cubic CuHfInPd (F-43m) by HSE06 -> DOS within ~0.2 eV of E_F 0.279 states/eV per atom, ⟨v_F⟩ 6.238 10⁵ m/s
trigonal OsTi2 (P-3m1) by PBEsol (remark: without LO-TO splitting) -> highest phonon wavenumber at q = 0 (without LO–TO splitting) 306 1/cm
chalcopyrite AgGaSe2, at 6 GPa by LAK -> calculated minimum direct band gap 1.424 eV; vs lab value: AgGaSe2 (I-42d) at ambient pressure: band gap = 1.83 eV (direct)
tetragonal O4VY (I4_1/amd), -4.5% biaxial strain in the (001) plane, other dimensions held by PBEsol -> ε(0) 11; vs lab value: unstrained O4VY (I41/amd): static permittivity = 9.9 (polycrystal, microwave dielectric measurement)
hexagonal Al3Cu2NiY3 (P-62m) by TM -> DOS within ~0.2 eV of E_F 0.784 states/eV per atom
NaAsS2 (C2/c) by r2SCAN -> calculated bandgap energy 1.5 eV; vs lab value: NaAsS2 (P21/c): band gap = 2.23 eV
orthorhombic Si6WZr2 (C222) by PBEsol -> Debye characteristic temperature from elastic data 583.4 K
monoclinic Cs2GeS3 (C2/m) by PBEsol -> ΔH_f -1.0 eV per atom
triclinic ordered Ba0.5Ca0.5Ge2S5 (P1) by r2SCAN -> lowest q = 0 optical phonon frequency ν_opt (minus sign if imaginary) 49.68 1/cm
hexagonal BaO (P6_3/mmc) by LDA -> calculated bandgap energy 2.0 eV; vs lab value: BaO (phase not stated): band gap = 3.98 eV (2 K, direct, at X)
monoclinic As3Ga2PSiZn (Cm) by HISS -> volume per atom 21 Å³/atom
rhombohedral ordered In2Si1.5Ge0.5O7 (R-3m) by r2SCAN -> average electron effective mass 0.29 m_0
tetragonal NS3Y4 (I4/mmm) by r2SCAN -> ρ_ab (phonon-limited, 300 K) 32.83 μΩ-cm, c-axis resistivity due to electron-phonon scattering at 300 K 46.26 μΩ-cm, electron-phonon coupling constant λ 0.721, electron mean free path λ (300 K) 4.451 nm
trigonal CTiV (P3m1), 1 + 1 superlattice by RPA@r2SCAN (remark: doubtful: it includes the strain energy of another functional's geometry) -> ΔH_f -0.5 eV per atom
monoclinic La2Se6Tl3Y (C2/m) by MS-B86bl -> hole effective mass (harmonic mean over directions) 0.324 m_0
AlBN2 (Pmc21), -1% biaxial strain in the (001) plane by PBEsol -> calculated minimum direct band gap 4.653 eV
tetragonal Ag4ScZr3 (I4mm) by r2SCAN+SOC -> calculated bandgap energy 0.0 eV
cubic AlRu3 (Fm-3m) by r2SCAN -> calculated bandgap energy 0.0 eV
tetragonal AlGaPbSe4 (P4/nbm), on the lattice of PbGaAlS4 by MACE-MPA-0 (machine-learned potential) -> lowest q = 0 optical phonon frequency ν_opt (minus sign if imaginary) 15.62 1/cm
monoclinic AgCu3O2 (P2) by MGGAC -> calculated bandgap energy 0.6 eV
rhombohedral CN2Ni (R-3m) by HSE06 -> average electron effective mass 0.95 m_0
CaMg5Se6 (C2/m) by PBEsol -> ε(0) 18
Sr2Pt3Sn (R-3m) by HSE06 -> ΔH_f -0.9 eV per atom
AuAg4In (Pm) by AM05 -> DOS within ~0.4 eV of E_F 0.276 states/eV per atom
zincblende SZn (F-43m) by HSE06+BSE -> BSE refractive index at 589 nm 2.546; vs lab value: refractive index = 2.35 (cubic, at 633 nm, bulk, mean index)
wolframite-type MoNiO4 (P2/c), -2.4% uniaxial strain along [100] by HSE06 (remark: not the ground state) -> a-axis lattice constant 4.493 Å, unit cell dimension b 5.742 Å, cell parameter along the c axis 4.875 Å, density 5.773 g/cm^3, average nearest-neighbor distance 1.845 Å, d_min(O–first shell) 1.768 Å
SrPd2Al (P63/mmc) by SCAN -> DOS within ~0.2 eV of E_F 0.387 states/eV per atom
hexagonal AlB4Zn (P6/mmm) by r2SCAN -> volume per atom 9 Å³/atom
tetragonal Hf2PdSb3 (P-4m2) by r2SCAN -> volume per atom 22 Å³/atom
Y4AsBiSb2 (Cmmm) by r2SCAN -> volume per atom 29 Å³/atom
monoclinic ClGaS (P2_1/m) by HSE06+D3 -> volume per atom 26 Å³/atom
rhombohedral BFSe (R3m) by rev-vdW-DF2 -> bulk modulus K 34 GPa